First-principles data

r2SCAN meta-GGA gives Cs8SnSb4 (space group #227) a cell volume per atom of 53.2 Å³/atom.
HSE06+D3 predicts that bismuth trisulfide (space group #62) has a cell volume per atom of 23.6 Å³/atom. Experiment gives it a volume of 25.11 Å³/atom (diffraction).
r2SCAN meta-GGA predicts that GeAsTe (space group Pnna) has a cell volume per atom of 31.5 Å³/atom.
r²SCAN+rVV10 gives ordered Na0.5Li0.5VMoO6 (space group #8) a cell volume per atom of 12.0 Å³/atom.
r2SCAN meta-GGA gives V4Tc3Ni (space group #229) a cell volume per atom of 13.3 Å³/atom.
HSE06 hybrid DFT predicts that ZnGaAsS (space group #160) has a cell volume per atom of 21.6 Å³/atom.
r²SCANh gives LiAlAs2 (space group #29) a cell volume per atom of 19.4 Å³/atom.
rev-vdW-DF2 predicts that molybdic oxide (space group #2) has a cell volume per atom of 13.9 Å³/atom. When MoO3 (Pnma) is measured, the volume is 12.69 Å³/atom (diffraction).
r2SCAN meta-GGA gives CsInSb4 (space group #43) a cell volume per atom of 37.0 Å³/atom.
r2SCAN meta-GGA gives ordered Ta0.5Nb0.5N (space group #156) a cell volume per atom of 10.8 Å³/atom.
r2SCAN meta-GGA gives CaHf4TiCo4NiSb6 (space group #156) a cell volume per atom of 19.6 Å³/atom.
r2SCAN meta-GGA predicts that MgAl2Ta2O9 (space group #9) has a cell volume per atom of 10.3 Å³/atom.
r2SCAN meta-GGA gives Cs2CuVTe3S (space group #57) a cell volume per atom of 36.6 Å³/atom.
HSE06 hybrid DFT gives paraelectric SBT (space group #139) a cell volume per atom of 13.4 Å³/atom. In the lab, SrBi2Ta2O9 (I4/mmm) shows a volume of 13.85 Å³/atom (diffraction).
r2SCAN meta-GGA gives Sc2Tc3Si (space group #194) a cell volume per atom of 16.3 Å³/atom.
HSE06 hybrid DFT predicts that Ca3Sc2Ta2Mo3O20 (space group #15) has a cell volume per atom of 12.2 Å³/atom.
r2SCAN meta-GGA gives CaN4 (space group #139) a cell volume per atom of 13.5 Å³/atom.
r2SCAN meta-GGA predicts that Sc6Ti2O13 (space group Amm2) has a cell volume per atom of 12.7 Å³/atom.
r2SCAN meta-GGA predicts that LaScNi2Bi2 (space group P-4m2) has a cell volume per atom of 22.8 Å³/atom.
r2SCAN meta-GGA gives Rh6Sn5Bi (space group P3) a cell volume per atom of 17.6 Å³/atom.
HSE06 hybrid DFT predicts that MgAs2O6 (space group #136) has a cell volume per atom of 9.3 Å³/atom.
r²SCANh gives InTaO3 (space group #99) (NM calculation) a cell volume per atom of 15.7 Å³/atom.
r²SCAN+rVV10 predicts that ordered Mg0.5Cd0.5Sb2 (space group #22) has a cell volume per atom of 30.8 Å³/atom.
r2SCAN meta-GGA predicts that Sr6CaBi2F10 (space group #65) has a cell volume per atom of 19.7 Å³/atom.
r2SCAN meta-GGA predicts that Cu2MgO4 (space group Pbcm) has a cell volume per atom of 9.7 Å³/atom.
r2SCAN meta-GGA predicts that BSb3N (space group #147) has a cell volume per atom of 23.2 Å³/atom.
r²SCAN+rVV10 gives RbGaO2 (space group #61) a cell volume per atom of 16.0 Å³/atom.
r2SCAN meta-GGA predicts that Mg2SiO4 (space group Fd-3m) has a cell volume per atom of 9.3 Å³/atom. In the lab, it shows a volume of 9.36 Å³/atom (diffraction).
HSE06 hybrid DFT gives Na6VPS8 (space group P-4) a cell volume per atom of 21.8 Å³/atom.
DFT (PBEsol) gives Sc2Ga5O10 (space group #166) a cell volume per atom of 11.3 Å³/atom.
r²SCAN+rVV10 predicts that K2Ge2O3 (space group #166) has a cell volume per atom of 18.0 Å³/atom.
r2SCAN meta-GGA gives LiAl (space group Pmma) a cell volume per atom of 16.1 Å³/atom.